First-principles data

CuMgO2 [I41/amd], at 300 K
functional: DFT-r2SCAN
phononic part of the thermal conductivity for heat flow along the crystallographic a axis: 26 W/(m K)
κL along b: 26 W/(m K)
lattice thermal conductivity along [001]: 9.4 W/(m K)

Fe₂Cs₃F₉ [P6₃/mmc], at 300 K
functional: r²SCAN+U
phononic part of the thermal conductivity for heat flow along the crystallographic a axis: 0.81 W/(m K)
κL along b: 0.81 W/(m K)
lattice thermal conductivity along [001]: 0.98 W/(m K)

GeVO₄ [Cmmm], at 300 K
functional: r²SCAN+U
phononic part of the thermal conductivity for heat flow along the crystallographic a axis: 23 W/(m K)
κL along b: 26 W/(m K)
lattice thermal conductivity along [001]: 36 W/(m K)

chalcopyrite-type CuPN₂, at 300 K
functional: DFT-r2SCAN
lattice thermal conductivity: 15 W/(m K)
monoisotopic lattice thermal conductivity: 15 W/(m K)
lattice thermal conductivity of a polycrystal with 100 nm grains: 5.4 W/(m K)
lattice heat diffusivity: 5.4 mm²/s
volumetric heat capacity at constant volume: 2.77 MJ/(m³ K)
anharmonic phonon linewidth as a percentage of phonon frequency (weighted by heat capacity): 2.4

Li3TaO4 [P2/c], at 300 K
functional: DFT-r2SCAN
phononic part of the thermal conductivity for heat flow along the crystallographic a axis: 2.3 W/(m K)
κL along b: 2.8 W/(m K)
lattice thermal conductivity along [001]: 3.4 W/(m K)

CoVO4 [Cmcm], at 600 K
functional: r²SCAN+U
phononic part of the thermal conductivity for heat flow along the crystallographic a axis: 15 W/(m K)
κL along b: 14 W/(m K)
lattice thermal conductivity along [001]: 17 W/(m K)

ZnP2 [Pna21], at 300 K
functional: DFT-r2SCAN
lattice thermal conductivity: 21 W/(m K)
monoisotopic lattice thermal conductivity: 21 W/(m K)
lattice thermal conductivity of a polycrystal with 100 nm grains: 5.7 W/(m K)
lattice heat diffusivity: 11 mm²/s
volumetric heat capacity at constant volume: 1.80 MJ/(m³ K)
anharmonic phonon linewidth as a percentage of phonon frequency (weighted by heat capacity): 0.79
expt.: ZnP2 (P41212): thermal conductivity 14 W/(m K) (single crystal, 300 K)

PtFeNa₄O₆ [C2], at 600 K
functional: r²SCAN+U
phononic part of the thermal conductivity for heat flow along the crystallographic a axis: 3.1 W/(m K)
κL along b: 2.7 W/(m K)
lattice thermal conductivity along [001]: 2.2 W/(m K)